{"compound": "ordered Sn0.25Si0.75O2", "space_group": "Fmm2", "system": "under an applied pressure of 2 GPa", "method": "PBE", "computed energy gap [eV]": 3.44}
{"compound": "GeSi2N4", "space_group": "Cc", "method": "HSE06@PBE", "computed energy gap [eV]": 4.72}
{"compound": "InGaAlAs3", "space_group": "Imm2", "system": "[010] axis strained uniaxially by -1.5%", "method": "HSE06@PBE", "computed energy gap [eV]": 0.93}
{"compound": "wurtzite MgTe", "space_group": "P6_3mc", "system": "biaxial ε∥ = +1.2%, (0001) plane", "method": "r²SCAN+D3(BJ)", "computed energy gap [eV]": 3.10, "experiment": "unstrained MgTe (β, wurtzite, P63mc): band gap = 3.49 eV (direct)"}
{"compound": "Ru3Co2Ni", "space_group": "P-3m1", "system": "at the lattice parameters of Fe3Co2Ni", "method": "PBEsol", "computed energy gap [eV]": 0.00}
{"compound": "Mg2TlAl", "space_group": "F-43m", "system": "on the lattice of Mg2TlIn", "method": "PBEsol+D3", "computed energy gap [eV]": 0.00}
{"compound": "Cd4Zn2S5Te", "space_group": "P3m1", "system": "under an applied pressure of 2 GPa", "method": "PBE0+D4", "computed energy gap [eV]": 1.82}
{"compound": "PtSn3S7Se", "space_group": "P3m1", "method": "HSE06", "computed energy gap [eV]": 1.37}
{"compound": "ordered GeS0.25Se0.25Te0.5", "space_group": "Pm", "method": "B3LYP", "computed energy gap [eV]": 1.23}
{"compound": "ordered Mg0.5Zn0.5O", "space_group": "P3m1", "system": "P3m1-ordered, unlike-pair fraction 50%", "method": "HSE06@PBE", "computed energy gap [eV]": 3.59, "experiment": "Mg0.5Zn0.5O (alloy): band gap = 4.5 eV (film, metastable solid solution)"}
{"compound": "AlGe2TaO6", "space_group": "Fm-3m", "system": "under an applied pressure of 6 GPa", "method": "PBEsol", "computed energy gap [eV]": 1.97}
{"compound": "Ta2O5", "space_group": "Pbam", "method": "PBE0", "computed energy gap [eV]": 5.20, "experiment": "Ta2O5 (phase not stated): band gap = 4.0 eV (n-type)"}
{"compound": "ordered Hf0.5Zr0.5GeO4", "space_group": "I-4", "system": "biaxial ε∥ = -1.5%, (001) plane", "method": "HSE06@PBE", "computed energy gap [eV]": 5.96}
{"compound": "CaMg2Bi2", "space_group": "P-3m1", "method": "LDA (VWN)", "computed energy gap [eV]": 0.48}
{"compound": "ordered W0.5Mo0.5S2", "space_group": "P-6m2", "system": "under an applied pressure of 1.5 GPa", "method": "HSE06", "computed energy gap [eV]": 1.20, "experiment": "W0.5Mo0.5S2 (alloy, P63/mmc) at ambient pressure: band gap = 1.4 eV (photoluminescence at ambient conditions)"}
{"compound": "M'-type YTaO4", "system": "initial space group Pc", "method": "r2SCAN", "computed energy gap [eV]": 4.50, "experiment": "optical gap = 5.1 eV (at an unstated temperature, from absorption and luminescence, on a powder)"}
{"compound": "pyrochlore Lu2Ti2O7", "method": "HSE06", "computed energy gap [eV]": 4.25}
{"compound": "CaSbCl", "space_group": "Fmmm", "system": "on the lattice of CaSbBr", "method": "PBE", "computed energy gap [eV]": 0.00}
{"compound": "HfZrCN", "space_group": "R3m", "method": "SCAN", "computed energy gap [eV]": 0.00}
{"compound": "MoSnN2", "space_group": "R-3m", "system": "under an applied pressure of 7.5 GPa", "method": "AM05", "computed energy gap [eV]": 0.00}
{"compound": "BN", "system": "free-standing 2D crystal", "method": "PBE", "computed energy gap [eV]": 4.61}
{"compound": "LaLuO3", "space_group": "P3m1", "method": "revPBE", "computed energy gap [eV]": 4.20, "experiment": "LaLuO3 (perovskite, Pnma): optical gap = 5.6 eV"}
{"compound": "MgSn3", "space_group": "P63/mmc", "method": "PBE", "computed energy gap [eV]": 0.00}
{"compound": "GeSi2O6", "space_group": "C2", "method": "HSE06", "computed energy gap [eV]": 6.74}
{"compound": "Tl2TeCl6", "space_group": "Fm-3m", "system": "+2% uniaxial strain along [001], other dimensions held", "method": "GW (G₀W₀@PBE)", "computed energy gap [eV]": 3.35}
{"compound": "Al3As2Sb", "space_group": "P3m1", "system": "+1.5% equibiaxial strain in (10-10), other strain components zero", "method": "PBEsol+D3(BJ)", "computed energy gap [eV]": 0.43}
{"compound": "Ga5AlN6", "space_group": "P3m1", "system": "+2.4% biaxial strain in the (0001) plane, other dimensions held", "method": "HSE06@PBE", "computed energy gap [eV]": 3.11}
{"compound": "MgGe2ZrO5", "space_group": "P3m1", "method": "HSE06@PBE", "computed energy gap [eV]": 2.35}
{"compound": "ZrCo6Ge3Si3", "space_group": "P-6m2", "system": "-0.8% uniaxial strain along [1-100]", "method": "PBEsol", "computed energy gap [eV]": 0.00}
{"compound": "YCo2", "space_group": "Fd-3m", "system": "at the lattice parameters of ZrCo2", "method": "PBEsol", "computed energy gap [eV]": 0.00, "experiment": "unstrained YCo2 (Fd-3m): band gap = 0 eV (a metal, no gap)"}
{"compound": "HfPbO4", "space_group": "P-4m2", "system": "under an applied pressure of 5 GPa", "method": "PBE", "computed energy gap [eV]": 0.62}
{"compound": "ordered AlP0.5As0.5", "space_group": "R3m", "system": "+1% equibiaxial strain in (0001), other strain components zero", "method": "GW (G₀W₀@PBE)", "computed energy gap [eV]": 2.12}